First-principles data

Task: estimate the HSE06 result for wurtzite CdS.
Answer: calculated least direct gap 2.18 eV
Experiment gives CdS (P63mc) a band gap of 2.42 eV.

Task: estimate the PBE0 result for NaCl-type LiBr.
Answer: calculated band gap 6.90 eV
As measured, it has a band gap of 7.95 eV (NaCl structure).

Q: What does r²SCAN give for cubic perovskite TlMnCl3?
A: The elastic constant C33 is 67.6 GPa, the elastic constant C44 is 18.0 GPa and the elastic constant C66 is 18.0 GPa.

Q: What does PBE0 give for PbFeO(BO3) (space group Pnma, no. 62)?
A: The calculated band gap is 4.30 eV.